According to PET-OMat-S (machine-learned potential), InMoO4F (C2/m) (+3% uniaxial strain along [001]) has a V/N of 18 Å³/atom. According to r²SCAN+D3(BJ), Hf3SSe2Te3 (P3m1, #156) (-4.5% equibiaxial strain in (0001)) has a V/N of 25 Å³/atom. According to DFT (r2SCAN), KScTe2 (R-3m, #166) has a V/N of 33 Å³/atom. At the DFT-PBEsol level, Au2BaI2O4Sr3 (Cm, #8) shows a V/N of 25 Å³/atom. According to DFT (r2SCAN), MoPd2 (Immm, #71) has a V/N of 15 Å³/atom. At the hybrid DFT (HSE06) level, Zn3CdAs8 (P-3m1) shows a V/N of 20 Å³/atom. At the PET-OMat-S (machine-learned potential) level, ordered Hg0.5Zn0.5Se (Pmc21, #26) shows a V/N of 27 Å³/atom. At the PET-OMat-S (machine-learned potential) level, ordered PbGe0.5Si2.5 (P3m1, #156) shows a V/N of 26 Å³/atom. When Sn (I41/amd) is measured, the volume is 27.06 Å³/atom (298 K, diffraction). At the DFT (LDA) level, Sn (Fm-3m, #225) shows a V/N of 26 Å³/atom. At the DFT-PBEsol level, Ga2MgTi (P4/mmm, #123) (uniaxially strained by +1.6% along [001]) shows a V/N of 16 Å³/atom. At the HSE03 level, RuNi2Al3 (P-3m1) shows a V/N of 12 Å³/atom. At the PET-MAD-S 1.6 (machine-learned potential) level, TaNb2Mo (Immm) shows a V/N of 18 Å³/atom. At the DFT (r2SCAN) level, Zr4PtAg (P4/mmm) shows a V/N of 21 Å³/atom. At the EAM (force field) level, Co2CuTi3 (P4/mmm, #123) (-1.5% equibiaxial strain in (001)) shows a V/N of 14 Å³/atom. At the LAK level, KHCl2 (I4/mcm) shows a V/N of 23 Å³/atom. At the hybrid DFT (HSE06) level, AsMg2Na2Sb (P4mm, #99) (1/1 superlattice) shows a V/N of 25 Å³/atom. At the DFT (r2SCAN) level, trigonal Bi2Cl9Cs3 shows a V/N of 35 Å³/atom. In experiments on LaMn2Si2 (I4/mmm), the volume is 17.96 Å³/atom (diffraction). At the DFT-PBEsol level, LaMn2Si2 (I4/mmm, #139) shows a V/N of 16 Å³/atom. When unstrained AgGaTe2 (I-42d) is measured, the volume is 29.51 Å³/atom (diffraction). According to hybrid DFT (HSE06), chalcopyrite AgGaTe2 (uniaxially strained by -0.75% along [110]) has a V/N of 31 Å³/atom. According to SevenNet-l3i5 (machine-learned potential), Ba2Sc2P2C (I4/mmm) (remark: doubtful: it relaxed to a cell whose proportions differ from the given one's by over 8%) has a V/N of 27 Å³/atom. Measurements on H2Lu (Fm-3m) find a volume of 10.62 Å³/atom (diffraction). At the PET-OMat-S (machine-learned potential) level, fluorite-type H2Lu (Fm-3m, #225) shows a V/N of 11 Å³/atom. At the AM05 level, GaSb-I shows a V/N of 29 Å³/atom. According to DFT (r2SCAN), Hg2PbS6Sn3 (P-31m, #162) has a V/N of 24 Å³/atom. According to DFT (r2SCAN), tulameenite (CuFePt2) has a V/N of 14 Å³/atom.